Computed values

When ThSi2 (P6/mmm) is measured, a = 4.136, c = 4.126 Å (hexagonal). DFT-HSE06 gives ThSi₂ (space group #191) a lattice constant a of 4.102 Å and a c-axis lattice parameter of 4.157 Å.
When FeCaSi2O6 (C2/c) is measured, a = 9.843, b = 9.007, c = 5.24 Å (1.4 K, powder neutron diffraction, on the paper's own axes). LAK predicts that hedenbergite (FeCaSi₂O₆) has a lattice constant a of 9.891 Å, a cell parameter along the b axis of 9.037 Å, a c-axis lattice parameter of 5.251 Å and a lattice angle β of 104.23 degrees.
Experimentally, BeS (F-43m) has a = 4.862 Å (zinc blende). revPBE+D3 gives zinc-blende BeS (space group F-43m) a lattice constant a of 4.782 Å.
Experiment gives Ta5Ge3 (I4/mcm) a = 6.6, c = 12.01 Å (α, tetragonal). optB86b-vdW predicts that Ta₅Ge₃ (space group #140) has a lattice constant a of 6.629 Å and a c-axis lattice parameter of 12.013 Å.